{"compound": "Ni3AgSn2Sb", "space_group": "Cm", "system": "at 4 GPa", "method": "LAK", "average DOS within approximately ±0.2 eV of the Fermi level [states/eV per atom]": 0.381}
{"compound": "Hf2MoSi2", "space_group": "C2/m", "system": "on the lattice of Hf2FeSi2", "method": "r²SCAN", "average DOS within approximately ±0.2 eV of the Fermi level [states/eV per atom]": 0.590}
{"compound": "CTe2", "space_group": "Cmce", "method": "DFT-LDA", "remark": "doubtful: it relaxed to a cell whose proportions differ from the given one's by over 8%", "average DOS within approximately ±0.2 eV of the Fermi level [states/eV per atom]": 0.102}
{"compound": "PtMo3B4", "space_group": "Pmmm", "method": "HSE", "average DOS within approximately ±0.2 eV of the Fermi level [states/eV per atom]": 0.331}
{"compound": "W4ZrHf", "space_group": "F-43m", "system": "with the lattice vectors of HfZrCo4", "method": "GGA-PBEsol", "average DOS within approximately ±0.2 eV of the Fermi level [states/eV per atom]": 0.365}
{"compound": "InAgSeTe", "space_group": "R3m", "method": "GGA-PBEsol", "average DOS within approximately ±0.2 eV of the Fermi level [states/eV per atom]": 0.276}
{"compound": "Bi2Eu2Yb2O", "space_group": "I4/mmm", "system": "under biaxial strain of +1.5% in the (001) plane", "method": "r²SCAN", "remark": "doubtful: the average over energy may be far from the value at the Fermi level itself, and can even change the other way", "average DOS within approximately ±0.2 eV of the Fermi level [states/eV per atom]": 0.666}
{"compound": "Mo2V3Hf2", "space_group": "R-3m", "method": "GGA-PBEsol", "average DOS within approximately ±0.2 eV of the Fermi level [states/eV per atom]": 1.392, "polycrystalline shear modulus in the Voigt-Reuss-Hill approximation [GPa]": 41.88, "polycrystalline Young's modulus (Hill) [GPa]": 116.5, "stiffness matrix element C11 [GPa]": 243.4, "stiffness matrix element C12 [GPa]": 148.1, "stiffness matrix element C13 [GPa]": 158.7}
{"compound": "PtCo3", "space_group": "I4/mmm", "system": "under uniaxial strain of -4.5% in the [001] direction, other dimensions fixed", "method": "BEEF-vdW", "average DOS within approximately ±0.2 eV of the Fermi level [states/eV per atom]": 1.044, "spin polarization P close to the Fermi level [%]": -68.60, "max. atomic spin moment ms [Bohr magnetons]": 1.720}
{"compound": "B2 MoW", "system": "under biaxial strain of +2% in the (001) plane", "method": "r²SCAN", "average DOS within approximately ±0.2 eV of the Fermi level [states/eV per atom]": 0.490, "⟨vF⟩ [10⁵ m/s]": 6.259, "strain-induced change in total energy [meV/atom]": 21.25, "half-trace of the in-plane stress tensor (compression negative) [GPa]": 10.88}
{"compound": "Li2Au2La", "space_group": "I4/mmm", "method": "GGA-PBEsol", "average DOS within approximately ±0.2 eV of the Fermi level [states/eV per atom]": 0.478}
{"compound": "Ni3Fe", "space_group": "I4/mmm", "method": "r2SCAN+rVV10", "average DOS within approximately ±0.2 eV of the Fermi level [states/eV per atom]": 0.856, "⟨vF⟩ [10⁵ m/s]": 2.829, "spin polarization P close to the Fermi level [%]": -67.54, "max. atomic spin moment ms [Bohr magnetons]": 3.120, "experiment": "Ni3Fe (Pm-3m): ordered moment 2.75 μB (for Fe, neutron diffraction)"}
{"compound": "Ti3HfSi4", "space_group": "Pmmm", "method": "GGA-PBEsol", "average DOS within approximately ±0.2 eV of the Fermi level [states/eV per atom]": 0.562}
{"compound": "GaZn2La4", "space_group": "R-3m", "method": "WC", "average DOS within approximately ±0.2 eV of the Fermi level [states/eV per atom]": 1.167}
{"compound": "Y2CoNi4Si3", "space_group": "P-4m2", "system": "-1% uniaxial strain along [100]", "method": "r²SCAN", "average DOS within approximately ±0.2 eV of the Fermi level [states/eV per atom]": 0.623, "spin polarization P close to the Fermi level [%]": -10.85, "max. atomic spin moment ms [Bohr magnetons]": 1.925, "strain-induced change in total energy [meV/atom]": 0.938, "uniaxial stress (tension positive) [GPa]": -1.882}
{"compound": "HfNb2Si2C5", "space_group": "P3m1", "method": "WC", "average DOS within approximately ±0.2 eV of the Fermi level [states/eV per atom]": 0.375}